Experimentally, Ca3GeO (Pm-3m) has a volume of 21.14 Å³/atom (diffraction). Within SCAN0, cubic antiperovskite Ca3GeO is found to have an atomic volume of 20.8 Å³ per atom.
Within PET-OMAD-S (machine-learned potential), stannite Cu2HgGeTe4 in I-42m is found to have an atomic volume of 28.2 Å³ per atom.
Within r2SCAN+rVV10+SOC, Hf1 Mg3 Sc4 in P4/mmm is found to have an atomic volume of 23.2 Å³ per atom.
Within PBEsol+D3(BJ), MgHg3Te4 in P-4m2 is found to have an atomic volume of 33.0 Å³ per atom.
Br6 Ca1 Cd1 In1 Na1 in R3 was studied in HSE03+SOC, where its atomic volume equals 32.7 Å³ per atom.
Mo5 Ti1 in P-1 was studied in r2SCAN+SOC, where its atomic volume equals 15.6 Å³ per atom.
Ca2 Ge1 Pd4 Sb2 Si1 in Amm2 was studied in SevenNet-0 (machine-learned potential), where its atomic volume equals 21.0 Å³ per atom.
Within HSE06, WMnRuAl in F-43m is found to have an atomic volume of 13.2 Å³ per atom.
Within GGA-PBEsol, Ag2 Al6 Fe3 Mn1 in I4mm is found to have an atomic volume of 13.1 Å³ per atom.
Within PET-OMat-S (machine-learned potential), Co2 Nb1 Ni2 Rh1 in Imm2 is found to have an atomic volume of 12.4 Å³ per atom.
Cu2 La1 Lu1 O2 S2 in P4mm was studied in r²SCAN, where its atomic volume equals 15.7 Å³ per atom.
Within HSE06, Mg2CdHgTe4 in P3m1 (+1% biaxial strain in the (0001) plane) is found to have an atomic volume of 35.0 Å³ per atom.
As1 La2 Te1 in R-3m was studied in vdW-DF3-opt1, where its atomic volume equals 30.9 Å³ per atom.
Al1 Ir2 Y1 Zr1 in I-4m2 was studied in r2SCAN+rVV10, where its atomic volume equals 19.7 Å³ per atom.
Within r²SCAN, In1 Li1 S1 Se1 in I2_12_12_1 is found to have an atomic volume of 24.5 Å³ per atom.
Bi3 S1 Sb2 in P-3m1 was studied in SCAN, where its atomic volume equals 29.5 Å³ per atom.